Simulation summary

crystal & symmetry & case & method & result & lab value \\
\hline
SnSi$_6$ & No. 160 & $\mathrm{Ga_{Si}}$ defect (site 7 of 12), with 2.08% gallium & r2SCAN meta-GGA & lattice constant a 3.953 Å; lattice constant c 68.44 Å; mean distance from the doped site to its 4 nearest neighbours 2.402 Å; change in volume per atom 0.081 % & - \\
Hf$_4$ZrC$_4$ & No. 87 & $\mathrm{N_{C}}$ defect, 1 out of 16 & r2SCAN meta-GGA & lattice constant a 7.386 Å; lattice constant c 4.611 Å; mean distance from the doped site to its 6 nearest neighbours 2.310 Å; change in volume per atom -0.443 % & - \\
HfCo$_4$Al$_3$ & No. 123 & - & DFT (PBEsol) & lattice constant a 4.104 Å; lattice constant c 5.826 Å & - \\
InTe & Fm-3m & - & DFT (PBEsol) & lattice constant a 6.157 Å & a = 6.177 Å (298 K) \\
YHSe$_2$ & No. 11 & - & HSE06+D3 & lattice constant a 5.613 Å; lattice constant b 4.155 Å; lattice constant c 8.490 Å; density 4.157 g/cm³; mean distance to the nearest neighbour 2.143 Å; β of the conventional cell 90.69 ° & - \\
clinopyroxene MgGeO3 & C2/c & Au substituting for Mg (site 2 of 2), 12.5% Au & HSE06 hybrid DFT & lattice constant a 9.779 Å; lattice constant b 9.094 Å; lattice constant c 5.220 Å; mean distance from the doped site to its 6 nearest neighbours 2.301 Å; change in volume per atom 3.527 % & - \\
Sc$_3$Zn$_4$Al$_2$ & No. 12 & - & r2SCAN meta-GGA & lattice constant a 9.919 Å; lattice constant b 4.336 Å; lattice constant c 8.203 Å; density 4.732 g/cm³; mean distance to the nearest neighbour 2.628 Å; β of the conventional cell 116.4 ° & - \\
In$_7$AlAs$_5$Sb$_3$ & No. 6 & $\mathrm{P_{Sb}}$ defect (site 1 of 3), 1 out of 6 & r2SCAN meta-GGA & lattice constant a 7.585 Å; lattice constant b 4.370 Å; lattice constant c 14.49 Å; mean distance from the doped site to its 4 nearest neighbours 2.571 Å; change in volume per atom -1.994 % & - \\